Calculations on CrNbN2 (Fd-3m) with PBEsol yield a crystal density of 7.565 g/cm3, an average nearest-neighbour interatomic distance of 2.085 angstrom and a unit-cell parameter a of 8.469 angstrom. With PBE, we obtain for W3ReFe8 (P3m1) (remark: doubtful) a crystal density of 13.54 g/cm3, an average nearest-neighbour interatomic distance of 2.438 angstrom, a unit-cell parameter a of 4.654 angstrom, a lattice parameter c of 7.746 angstrom and an average distance from the Re site to its 16 nearest neighbors of 2.770 angstrom. With PBE, we obtain for ordered Sc0.5Al0.5N (P4/mmm) a crystal density of 4.066 g/cm3, an average nearest-neighbour interatomic distance of 2.166 angstrom, a unit-cell parameter a of 3.063 angstrom, a lattice parameter c of 4.351 angstrom and an average distance from the Al site to its 6 nearest neighbors of 2.169 angstrom. Calculations on InB5Al2N8 (I-4m2) with PBEsol yield a crystal density of 4.281 g/cm3, an average nearest-neighbour interatomic distance of 1.654 angstrom, a unit-cell parameter a of 5.606 angstrom, a lattice parameter c of 8.265 angstrom and an average distance from the B site to its 4 nearest neighbors of 1.662 angstrom. With PBEsol, we obtain for LiCd3 (Pm-3m) a crystal density of 7.398 g/cm3, an average nearest-neighbour interatomic distance of 3.012 angstrom, a unit-cell parameter a of 4.259 angstrom and an average distance from the Li site to its 12 nearest neighbors of 3.012 angstrom. When LiGaSe2 (Pna21) is measured, the density is 4.24 g/cm³ (single crystal, calculated from X-ray cell). With PBE, we obtain for LiGaSe2 (Cm) a crystal density of 4.025 g/cm3 and an average nearest-neighbour interatomic distance of 2.412 angstrom. Experiment gives WB2 (P6/mmm) a = 3.02, c = 3.05 Å (diffraction). Experiment gives WB2 (phase not stated) a density of 13 g/cm³. Calculations on AlB2-type tungsten diboride (P6/mmm) with PBEsol yield a crystal density of 13.10 g/cm3, an average nearest-neighbour interatomic distance of 1.960 angstrom, a unit-cell parameter a of 3.011 angstrom, a lattice parameter c of 3.317 angstrom and an average distance from the W site to its 12 nearest neighbors of 2.403 angstrom. As measured, RbCuO (I4/mmm) has a = 9.541, c = 5.812 Å (diffraction). With r2SCAN, we obtain for RbCuO (I4/mmm) (I4/m before relaxation) a crystal density of 4.175 g/cm3, an average nearest-neighbour interatomic distance of 2.168 angstrom, a unit-cell parameter a of 9.495 angstrom, a lattice parameter c of 5.823 angstrom and a shortest interatomic distance involving Cu of 1.827 angstrom.